DFT-LDA gives Hf2I3Br3 (Pm) a calculated band gap of 0.00 eV.
DFT (PBE) predicts that NbSeTe (P-6m2) has a calculated band gap of 0.00 eV.
GW (G0W0 from PBE) predicts that BiSbSeTe2 (R3m) (under an applied pressure of 3 GPa) (remark: doubtful: the gap is so narrow that the bands may be crossed or inverted) has a calculated band gap of 0.09 eV.
GW (G0W0 from PBE) gives wurtzite magnesia a calculated band gap of 5.56 eV. When MgO (rock-salt, Fm-3m) is measured, the band gap is 7.8 eV (approximate).
hybrid DFT (HSE06) predicts that lithium hexafluorostannate (P-31m) (uniaxial strain ∥ [11-20]: +1%, transverse dimensions constant) has a calculated band gap of 7.32 eV.
rSCAN predicts that Ba2ZrPbO6 (P4/mmm) (+2.4% equibiaxial strain in (001)) has a calculated band gap of 0.89 eV.
WC predicts that magnesium tin nitride (P3m1) (-2% equibiaxial strain in (0001)) has a calculated band gap of 0.00 eV. Experiment gives unstrained MgSnN2 (alloy, Fm-3m) a band gap of 2.3 eV.
DFT (PBEsol) predicts that Al3PAs2 (P3m1) has a calculated band gap of 1.26 eV.
hybrid DFT (HSE06) gives Ga2CS (P3m1) (in the unit cell of Al2CS) a calculated band gap of 2.00 eV.
hybrid DFT (HSE06) gives zinc-blende aluminium phosphide (F-43m) (+1% (110) biaxial strain, out-of-plane dimension fixed) a calculated band gap of 2.34 eV. As measured, unstrained AlP (F-43m) has a band gap of 2.45 eV (300 K, indirect absorption edge).
HSE06@PBE predicts that Ge2CO6 (C222) (under an applied pressure of 2.5 GPa) has a calculated band gap of 5.33 eV.
DFT (PBEsol) predicts that rhombohedral barium titanium oxide has a calculated band gap of 2.34 eV. As measured, BaTiO3 (tetragonal, P4mm) has a band gap of 3.26 eV (298 K).
GW (G0W0 from PBE) gives cubic cesium lead tribromide a calculated band gap of 2.49 eV.
DFT (r2SCAN) predicts that Al5N4As (I-4) has a calculated band gap of 2.38 eV.
HSE06@PBE gives Ag2ClBr (P4/nmm) a calculated band gap of 2.09 eV.
HSE06@PBE predicts that C2S (P-3m1) has a calculated band gap of 6.02 eV.